Calculated properties

* titanite-type CaGe2O5 (space group C2/c), -2.4% (100) biaxial strain: r²SCAN atomic volume 11.0 Å³ per atom; vs experiment: unstrained CaGe2O5 (P1): volume 11.28 Å³/atom (diffraction)